{"compound": "Li₂MnF₆", "space_group": "P-3m1", "system": "-1% biaxial strain in the (0001) plane", "method": "PBEsol", "a-axis lattice constant [angstrom]": 8.411, "lattice parameter c [angstrom]": 4.408, "mass per unit volume [g cm⁻³]": 3.372, "mean NN distance [angstrom]": 1.850, "smallest first-neighbour distance of lithium [angstrom]": 1.966, "d_max from Li to its first coordination shell [angstrom]": 2.067, "measured": "unstrained Li2MnF6 (P-3m1): a = 8.42, c = 4.59 Å (diffraction)"}
{"compound": "corundum-type Ga₂O₃", "method": "PBEsol", "a-axis lattice constant [angstrom]": 5.006, "lattice parameter c [angstrom]": 13.46, "mass per unit volume [g cm⁻³]": 6.394, "mean NN distance [angstrom]": 1.932, "measured": "a = 4.979, c = 13.429 Å (α (corundum type), 297 K, X-ray diffraction), density 6.44 g/cm³ (α, X-ray density)"}
{"compound": "ZnCdGa₄O₈", "space_group": "F-43m", "system": "at 5 GPa", "method": "PBEsol", "a-axis lattice constant [angstrom]": 8.429, "mass per unit volume [g cm⁻³]": 6.486, "mean NN distance [angstrom]": 1.986, "smallest first-neighbour distance of zinc [angstrom]": 1.994, "d_max from Zn to its first coordination shell [angstrom]": 1.994, "relative volume change [%]": -2.606}
{"compound": "Hf₃Nb₄C₃N₄", "space_group": "Cm", "system": "-0.5% uniaxial strain along [010]", "method": "r2SCAN", "a-axis lattice constant [angstrom]": 10.59, "cell parameter along the b axis [angstrom]": 3.176, "lattice parameter c [angstrom]": 9.504, "mass per unit volume [g cm⁻³]": 10.43, "mean NN distance [angstrom]": 2.209, "smallest first-neighbour distance of nitrogen [angstrom]": 2.168}